When CoAu$_2$AlO$_4$ (space group P-3m1, No. 164) (carriers: holes) is calculated with PBEsol, with HSE06's band energies, the hole mobility along the highest-mobility axis (full matrix elements) is 410 cm²/Vs, the basal-plane hole mobility (tetragonal, trigonal or hexagonal crystal) is 410 cm²/Vs, the c-axis hole mobility (tetragonal, trigonal or hexagonal crystal) is 64 cm²/Vs, the weighted mobility of holes is 930 cm²/Vs, the hole transport relaxation time τ$_h$ is 82 fs and the p-type Seebeck coefficient magnitude predicted by that model for 10¹⁸ carriers/cm³ is 530 μV/K.

We ran r2SCAN+rVV10 on Sc2GeSi (space group Amm2) and found that its shear modulus is 73 GPa and its modulus of elasticity is 177 GPa.

When Mg4ThS6 (space group Cmcm) (temperature: 300) is calculated with DFT (r2SCAN), the phonon thermal conductivity along the c axis at 300 K from r2SCAN Boltzmann transport calculations is 1.87 W/(m·K).

When MgAl$_2$Ti$_3$O$_{10}$ (space group P-1, No. 2) is calculated with DFT (r2SCAN), the volume is 10.0 A^3/atom.

When Sc3HfTe4 (space group P-3m1) is calculated with DFT (r2SCAN), the shear modulus is 34 GPa and the modulus of elasticity is 88 GPa.

When Tl$_4$BaS$_7$ (space group Pmn2$_1$, No. 31) is calculated with hybrid DFT (HSE06), the computed E$_g$^dir is 1.63 eV and the computed electronic band gap E$_g$ with SOC included is 1.62 eV.

We ran Meep, on r2SCAN on CaRe$_4$B$_4$ (space group P4$_2$/n, No. 86) (gap: HSE06, wavelength: 193, period: 100, width: 30, height: 150) and found that its WGP extinction ratio at 193 nm is 24.1 dB and its optical transmission through the wire-grid polarizer (WGP) at 193 nm is 30 %.

When MgTaN$_2$ (space group R-3m, No. 166) is calculated with DFT (r2SCAN), the enthalpy of formation is -1.28 eV per atom.

When Ge$_2$As$_2$Se (space group Cmc2$_1$, No. 36) (temperature: 600, bands: hse06, carriers: electrons, doping: 19) is calculated with AMSET without the carriers' screening of phonons (r2SCAN's bands fitted to HSE06's, with spin-orbit coupling), the μ$_e$ (AMSET, 600 K) is 121 cm²/Vs, the AMSET-calculated n-type mobility at 600 K along the axis with the second-highest mobility is 78 cm²/Vs, the relative contribution of polar optical phonons to electron scattering in the pure crystal at 600 K is 90 %, the inverse electron lifetime due to polar phonons in the impurity-free crystal at 600 K is 35.5 per ps, the electron mobility at n = 10¹⁹ cm⁻³ and 600 K (AMSET) is 90 cm²/Vs and the electrical conductivity at an electron concentration of 10¹⁹ cm⁻³ and 600 K (AMSET) is 144 S/cm.

When GdB$_3$O$_6$ (space group P2$_1$/c, No. 14) is calculated with DFT (r2SCAN), the volume is 11.4 A^3/atom. As measured, GdB3O6 (C2/c) has a volume of 9.81 Å³/atom (diffraction).

When RbNdTe2 (space group R-3m) is calculated with r2SCAN+rVV10, the shear modulus is 18 GPa and the modulus of elasticity is 45 GPa.

We ran DFT (r2SCAN) on La$_3$MoC$_3$ (space group P6$_3$/m, No. 176) and found that its shear modulus is 38 GPa and its modulus of elasticity is 98 GPa.

When Bi2O3 (space group P-421c) is calculated with DFT (r2SCAN), the volume is 17.4 A^3/atom. Measurements on it find a volume of 16.88 Å³/atom (diffraction).

When Zn$_2$Sb$_3$As (space group P4$_1$, No. 76) is calculated with DFT (r2SCAN), the theoretical density is 5.45 g cm⁻³, the energy above the convex hull of competing phases is 28 meV per atom and the cohesive energy (E$_{coh}$) is 2.34 eV per atom.

We ran DFT (r2SCAN) on Re$_3$Ru$_2$OsB$_9$ (space group P6$_3$mc, No. 186) and found that its magnetic moment per atom is 0.00 Bohr magnetons per atom.

When V2C (space group P-3m1) is calculated with DFT (r2SCAN), the theoretical density is 5.86 g cm⁻³, the energy above the convex hull of competing phases is 12 meV per atom, the cohesive energy (E$_{coh}$) is 6.21 eV per atom and the total DOS at the Fermi energy is 0.35 per eV per atom. In experiments on it, the density is 5.75 g/cm³ (Mo2C type, x-ray).

When CuS$_2$ (space group Pa-3, No. 205) is calculated with DFT (PBEsol), the theoretical density is 4.56 g cm⁻³, the energy above the convex hull of competing phases is -23 meV per atom and the total DOS at the Fermi energy is 0.49 per eV per atom. Experiment gives it a density of 4.24 g/cm³ (pyrite type).

We ran DFT (r2SCAN) on Ba$_2$ZrTeO$_6$ (space group Fm-3m, No. 225) and found that its enthalpy of formation is -2.69 eV per atom.

When In$_4$ON$_3$ (space group P-43m, No. 215) is calculated with r2SCAN+rVV10, the theoretical density is 6.78 g cm⁻³, the energy above the convex hull of competing phases is 107 meV per atom, the cohesive energy (E$_{coh}$) is 3.88 eV per atom and the total DOS at the Fermi energy is 0.15 per eV per atom.

We ran hybrid DFT (HSE06) on MgGe$_4$Te$_5$ (space group R-3m, No. 166) and found that its computed band gap E$_g$ is 0.54 eV.

We ran DFT (r2SCAN) on scheelite-type RbOsO4 and found that its compression modulus is 22 GPa.

We ran DFT (r2SCAN) on AgCdInSiP$_2$S$_2$ (space group P-42$_1$m, No. 113) and found that its volume is 22.9 A^3/atom.

We ran a fit to the RPA's screening (on r2SCAN's bands) on K$_3$TeSe$_2$Cl (space group Amm2, No. 38) and found that its inverse range of the dielectric screening is 1.16 Å⁻¹.

We ran r2SCAN+rVV10 on Rb$_7$Th$_2$Se$_8$ (space group P-1, No. 2) and found that its volume is 38.0 A^3/atom.